{"compound": "hafnium germanate (HfGeO4)", "space_group": "P-4m2", "system": "at 5 GPa", "method": "HSE06@PBE", "calculated band gap [eV]": 2.72}
{"compound": "elemental silicon (Si)", "space_group": "C2/m", "system": "+3.6% uniaxial strain along [100]", "experimental value": "unstrained Si (diamond cubic, Fd-3m): highest zone-centre phonon = 520 cm⁻¹ (single crystal, micro-Raman)", "method": "PET-MAD-S 1.6 (machine-learned potential)", "remark": "without LO-TO splitting", "highest zone-center phonon [cm-1]": 527}